DFT-PBEsol run on monoclinic WO3 in P21/c, #14, uniaxially strained by +2% along [010], zero transverse strain finished: average nearest-neighbor distance = 1.811 angstrom, minimum first-shell distance around W = 1.800 angstrom, longest W bond length in the first coordination shell = 2.065 angstrom
PBE+U run on strontium calcium titanium oxide SrCaTi2O6 in Cmmm, #65 finished: electron effective mass = 0.75 mₑ
DFT-r2SCAN run on gallium aluminum tin oxide Ga2Al2SnO8 in C2/m, #12 finished: lowest zone-center optical phonon frequency (negative if imaginary) = 131.5 cm⁻¹, relative permittivity εr (electronic contribution, averaged over directions) = 3.322, n∞ (orientational average) = 1.823
PW91 run on Mo2SeS3, sheet, +0.8% uniaxial strain along a shortest lattice vector finished: ionisation energy = 5.78 eV
MACE-MPA-0 (machine-learned potential) run on vanadium oxide V2O5 in Cmmm, #65, at the lattice parameters of Ta2O5 finished: lowest zone-center optical phonon frequency (negative if imaginary) = -558.4 cm⁻¹
MACE-MPA-0 (machine-learned potential) run on Pb2Mg3As2O2 in I4/mmm, #139 finished: mean atomic volume = 19.1 A^3/atom
DFT (LDA) run on hafnium titanium nitride HfTiN2 in P4/mmm, #123, at the lattice parameters of HfZrN2 finished: elastic constant C13 = 79.17 GPa, elastic constant C33 = 406.8 GPa, elastic constant C44 = 131.3 GPa, Poisson's ratio (Hill) = 0.199, longitudinal sound speed in the polycrystalline material = 6.416 km s⁻¹, polycrystalline shear wave velocity = 3.932 km s⁻¹
optB88-vdW run on TaSTe in P-6m2, #187 finished: heat of formation = -0.77 eV/atom
DFT-PBEsol run on cuprite Cu2O, under uniaxial strain of -1% in the [110] direction finished: hole effective mass mh* harmonically averaged over directions = 0.355 mₑ, E_strain = 0.023 meV/atom, stress along the uniaxial loading direction (positive for tension) = -0.085 GPa; vs measured: unstrained Cu2O (cuprite, Pn-3m): hole mass = 0.7 m_e (single crystal, 1.2 K, magneto-absorption up to 32 T with exciton level fit)
DFT-PBE run on lithium lutetium aluminum selenide LiLu4AlSe8 in F-43m, #216, biaxial ε∥ = -2.4%, (110) plane finished: computed VBM–CBM gap = 0.44 eV
DFT-PBEsol run on tin lead silicide Sn2Pb3Si3 in R3m, #160, biaxial ε∥ = +2%, (0001) plane finished: mean atomic volume = 33.5 A^3/atom
DFT-PBEsol run on indium gallium aluminum antimonide InGaAlSb3 in Cm, #8 finished: computed VBM–CBM gap = 0.27 eV
HSE06@PBE run on indium gallium aluminum phosphide In2GaAl2P5 in Cm, #8, biaxial ε∥ = -3%, (001) plane finished: computed VBM–CBM gap = 1.93 eV
MACE-MPA-0 (machine-learned potential) run on InB2N2P in P3m1, #156 (remark: doubtful: it relaxed to a cell whose proportions differ from the given one's by over 8%) finished: isotropic shear modulus μ (Hill approximation) = 60.93 GPa, polycrystalline Young's modulus (Hill) = 164.6 GPa, elastic constant C11 = 267.5 GPa, elastic constant C12 = 133.8 GPa, elastic constant C13 = 151.9 GPa, elastic constant C33 = 243.1 GPa
DFT-r2SCAN run on Sr2GaSbO6 in P4/mmm, #123 finished: bulk modulus K = 163 GPa
DFT-PBE run on BaSrSb4O12 in P2/m (remark: doubtful) finished: hole effective mass mh* harmonically averaged over directions = 5.023 mₑ